DFT results

* MgAg₂Au (I4/mmm), (114) facet: DFT-r2SCAN workfunction 4.2 eV
* Rb₂TeS (Pnma): DFT-HSE06 theoretical Eg 2.7 eV
* tricadmium silicate (P4/nmm), neutral Cd vacancy: DFT-r2SCAN total magnetic moment change ΔM upon vacancy formation 2 μ_B
* SiH2 (Cmcm): DFT-HSE06 theoretical lowest direct bandgap 4.09 eV, volumetric mass density 0.89 g/cm^3, decomposition energy (negative if stable) 30 meV atom⁻¹
* AcHf₂N₃ (P3̄m1): DFT-r2SCAN volume 14 Å^3/atom
* AcSnO (P4/nmm): DFT-r2SCAN shear modulus G 21 GPa, Young's modulus of elasticity 57 GPa
* YZrRu2 (P4/mmm), (210) surface: DFT-PBEsol workfunction 3.6 eV
* zincblende indium phosphide, H interstitial defect: the study of a defect (r2SCAN, against HSE06's band edges) E_form (mid-gap Fermi level, growth conditions favoring the defect) 1.74 eV
* Th₃SiBi₂ (Fddd), (010) facet: DFT-r2SCAN (remark: on (010), with the saddle 0.10 eV below the gas) r2SCAN activation energy for NH₃ dissociation from the gas phase 0.00 eV
* W₅Re (Cmmm): DFT-r2SCAN shear modulus G 163 GPa, Young's modulus of elasticity 420 GPa
* Sn2Nb2O7 (C2/m): r2SCANh theoretical Eg 2.5 eV; vs lab value: Sn2Nb2O7 (Fd-3m): band gap 2.3 eV (powder, diffuse reflectance absorption edge)
* chalcopyrite copper aluminum ditelluride, (110) facet, sites: 1: RPA, on RPBE's structures hydrogen adsorption energy in the random phase approximation 0.51 eV
* yttrium calcium oxyborate (Cm): a hybrid's calculation of manganese's light (HSE06 ΔSCF on r2SCAN+U's structure, scaled to measurement) Mn²⁺ photoluminescence (PL) energy 2.071 eV
* Li₂BaS₂ (P3̄m1): DFT-r2SCAN formation enthalpy -1.8 eV/atom
* Sc₄NiTe (Pnma): DFT-r2SCAN Wulff shape elongation 1.18, ECS flatness 1.047, largest {hkl} Wulff area fraction 32 %, weighted surface energy of the Wulff shape 1.05 J m-2, 5 nm particle formation energy -0.452 eV/atom, Wadell sphericity of the Wulff polyhedron 0.94
* Ti2AlGe3 (Amm2): r2SCAN+rVV10 formation enthalpy -0.5 eV/atom
* ScMo2Al4 (I4/mmm), (110) surface: DFT-r2SCAN H₂O adsorption energy (r2SCAN) -0.90 eV, NH₃ adsorption energy (r2SCAN) -1.14 eV, adsorption energy of H₂O relative to that of NH₃ at the r²SCAN level 0.241 eV
* Ca2SiN2 (P42/mbc), no spin: DFT-r2SCAN formation enthalpy -1.2 eV/atom
* Ba₂CuScO₄ (P4/mmm): DFT-r2SCAN O vacancy formation energy E_vac at the surface 4.65 eV
* BaLaCo4As4 (P4/mmm): DFT-r2SCAN (remark: the magnetic order is undecided) magnetic moment per atom 0.0 μB per atom
* altaite (lead telluride): HSEsol formation enthalpy -0.4 eV/atom; vs lab value: formation enthalpy -69.5 kJ/mol
* L12 YTl₃: DFT-r2SCAN K0 54 GPa
* hollandite KCr₄O₈, (110) facet: DFT-r2SCAN surface energy γ 0.9 J m-2
* Gd2BeSi3 (Fmmm): DFT-r2SCAN shear modulus G 79 GPa, Young's modulus of elasticity 186 GPa